* Ba6SbB3S12 (space group No. 14): GGA-PBE b 21.258 Å
* Ba2BiInS5 (space group Cmc21): GGA-PBE b 18.577 Å, unit-cell edge length c 12.957 Å; vs experiment: a = 4.253, b = 18.252, c = 12.685 Å (293 K, diffraction, on the paper's own axes)
* monoclinic cadmium metasilicate: GGA-PBE b 7.360 Å, unit-cell edge length c 15.320 Å; vs experiment: a = 6.946, b = 7.256, c = 15.07 Å (on the paper's own axes)
* CsOH (space group Cmc21): GGA-PBE b 11.758 Å, unit-cell edge length c 4.551 Å
* FeB-type lanthanum monosilicide: r²SCAN b 4.025 Å, unit-cell edge length c 6.078 Å; vs experiment: a = 8.38, b = 3.99, c = 6.02 Å (diffraction, on the paper's own axes)
* orthorhombic barium dihydride: r²SCAN b 4.148 Å; vs experiment: a = 6.782, b = 4.16, c = 7.843 Å (orthorhombic cotunnite-type, 298 K, Pnma setting, neutron powder diffraction, on the paper's own axes)
* ZrI3 (zirconium(III) iodide) (space group No. 59): r²SCAN b 13.130 Å; vs experiment: a = 6.679, b = 12.594, c = 7.292 Å (293 K, diffraction, on the paper's own axes)
* double perovskite tricalcium tungstate: GGA-PBEsol b 5.791 Å, β 124.45 deg; vs experiment: a = 5.546, b = 5.809 Å (powder X-ray diffraction, on the paper's own axes)
* VOCl (vanadium oxymonochloride) (space group No. 59): GGA-PBE b 3.761 Å, unit-cell edge length c 8.993 Å; vs experiment: b = 3.766 Å (powder X-ray Rietveld refinement, on the paper's own axes)
* C54 titanium disilicide (space group No. 70): GGA-PBEsol b 8.170 Å, unit-cell edge length c 8.514 Å; vs experiment: a = 4.8, b = 8.27, c = 8.55 Å (quoted from Rosenkranz and Frommeyer, on the paper's own axes)